Calculated properties

trirutile-type lithium hexafluorogermanate was studied in r2SCAN, where its B<sub>0</sub> equals 59 GPa.
Within r2SCAN, Sc<sub>2</sub>Zr<sub>3</sub>Co<sub>13</sub> intermetallic in No. 156 is found to have a ΔH<sub>f</sub> of -0.20 eV atom⁻¹.
TiFe5 in F-43m was studied in r2SCAN, where its max. atomic moment equals 3.17 Bohr magnetons, its saturation magnetization equals 1.77 T, its magnitude of the spin polarisation P at the Fermi energy equals 44 % and its magnetic energy difference ΔE = E<sub>other</sub> − E<sub>FM</sub> (lowest-energy other order) equals 201 meV per magnetic atom.
calcium copper phosphide (CaCuP) in No. 194 was studied in HSE06, where its calculated lowest direct bandgap equals 1.35 eV.
Within r2SCAN, lithium barium neptunium oxide (LiBa<sub>2</sub>NpO<sub>6</sub>) in No. 225 is found to have a ΔH<sub>f</sub> of -2.94 eV atom⁻¹.
manganese bismuth selenide (Bi<sub>2</sub>MnSe<sub>4</sub>) in No. 12 was studied in r²SCAN+rVV10, where its max. atomic moment equals 4.38 Bohr magnetons, its saturation magnetization equals 0.00 T and its magnetic energy difference ΔE = E<sub>other</sub> − E<sub>FM</sub> (lowest-energy other order) equals -14 meV per magnetic atom. When it is measured, the ordered moment is 3.45 μB (single crystal, for Mn, 4.2 K, single-crystal neutron diffraction).
Within r²SCAN+U, CsCr2F6 in P212121 is found to have a cell volume per atom of 18.1 A^3/atom.
triiron silicide (Fe<sub>3</sub>Si) in No. 221 (transition: Curie) was studied in PBE linear response, where its paramagnetic Curie temperature θ<sub>p</sub> from linear-response theory equals 1308 K and its width of the magnon spectrum calculated by linear response equals 572 meV.
NbSn<sub>2</sub> intermetallic in No. 180 was studied in r2SCAN, where its B<sub>0</sub> equals 121 GPa.
Mg2CrN3 in Cmc21 was studied in r2SCAN, where its calculated lowest direct bandgap equals 0.28 eV.
Cs<sub>2</sub>Pd<sub>3</sub>Pb<sub>4</sub> intermetallic in No. 166 was studied in r2SCAN, where its ΔH<sub>f</sub> equals -0.16 eV atom⁻¹.
LiBOF<sub>2</sub> in No. 20 was studied in rev-vdW-DF2, where its net magnetization equals 0.00 μ_B/atom.
Within r²SCAN+U fit to orders, bismuth nickel manganese oxide (Bi<sub>2</sub>NiMnO<sub>6</sub>) in No. 146 is found to have a magnon band width W<sub>mag</sub> (fit to spin configurations) of 104 meV, a Weiss temperature θ from a fit to spin-configuration energies of 194 K and a spin-wave stiffness constant from a fit to the energies of magnetic configurations of 86 meV Å². As measured, Bi2NiMnO6 (C2) has a Curie-Weiss temperature of 140 K (roughly, from the magnetic susceptibility, on a polycrystal).
Within HSE06, lithium palladium ruthenium fluoride (LiPdRuF<sub>6</sub>) in No. 149 is found to have a calculated electronic band gap of 2.46 eV.
antiperovskite Mn<sub>3</sub>InN in No. 221 was studied in r2SCAN, where its max. atomic moment equals 3.29 Bohr magnetons, its saturation magnetization equals 0.59 T, its magnitude of the spin polarisation P at the Fermi energy equals 12 % and its magnetic energy difference ΔE = E<sub>other</sub> − E<sub>FM</sub> (lowest-energy other order) equals -99 meV per magnetic atom. In experiments on it, the saturation moment per atom is 0.618 μB (perovskite, ferromagnetic, per Mn atom).
Within r²SCAN+rVV10, iron phosphate-II is found to have a cell volume per atom of 10.7 A^3/atom. In experiments on FePO4 (P3121), the volume is 13.62 Å³/atom (173 K, diffraction).
manganese cobalt boride (Mn<sub>9</sub>Co<sub>8</sub>B<sub>2</sub>) in No. 65 was studied in PBE, where its cell volume per atom equals 10.9 A^3/atom.
CrTiF6 in P-1, no. 2 was studied in r²SCAN+U, where its B<sub>0</sub> equals 32 GPa.
Within r²SCANh, barium protactinium oxide (BaPa<sub>2</sub>O<sub>6</sub>) in No. 164 is found to have a net magnetization of 0.00 μ_B/atom.
BaSrI4 in P21/c was studied in HSEsol, where its cell volume per atom equals 43.0 A^3/atom.
VO2F in Cmcm was studied in r²SCAN+rVV10, where its net magnetization equals 0.00 μ_B/atom.
Within r2SCAN, lanthanum manganese boride (LaMn<sub>2</sub>B<sub>6</sub>) in No. 71 is found to have a net magnetization of 0.00 μ_B/atom.
Within r2SCAN, LiGe<sub>2</sub>N<sub>3</sub> in No. 36 is found to have a B<sub>0</sub> of 136 GPa.
ScNbAl<sub>6</sub> intermetallic in No. 123 was studied in r2SCAN, where its G equals 87 GPa and its modulus of elasticity equals 207 GPa.
LiEuOSe in P4/nmm was studied in r2SCAN, where its ΔH<sub>f</sub> equals -2.26 eV atom⁻¹.
barium palladium titanium oxide (Ba<sub>2</sub>PdTiO<sub>5</sub>) in No. 25 was studied in r2SCAN, where its theoretical density equals 6.56 g/cc, its energy above the convex hull of competing phases equals 20 meV atom⁻¹ and its cohesive energy equals 5.68 eV atom⁻¹.
Within r²SCAN+rVV10, Cr<sub>2</sub>Te<sub>2</sub>Cl in No. 62 is found to have a max. atomic moment of 3.58 Bohr magnetons, a saturation magnetization of 0.69 T, a magnitude of the spin polarisation P at the Fermi energy of 100 % and a magnetic energy difference ΔE = E<sub>other</sub> − E<sub>FM</sub> (lowest-energy other order) of 12 meV per magnetic atom.
Sb6O13 in C2 was studied in HSE06, where its calculated lowest direct bandgap equals 3.08 eV.
Within r²SCAN+rVV10, cesium metaborate (CsBO<sub>2</sub>) in No. 36 is found to have a G of 13 GPa and a modulus of elasticity of 36 GPa.
Within HSE06, BaPbTi2O6 in I4mm is found to have a calculated electronic band gap of 3.25 eV.
Within PBE, barium thulium oxide (Ba<sub>3</sub>Tm<sub>4</sub>O<sub>9</sub>) in No. 155 is found to have a cell volume per atom of 16.7 A^3/atom. In experiments on Ba3Tm4O9 (R3), the volume is 16.51 Å³/atom (diffraction).
TlHgSbTe3 in R-3m was studied in r²SCAN+rVV10, where its cell volume per atom equals 34.1 A^3/atom.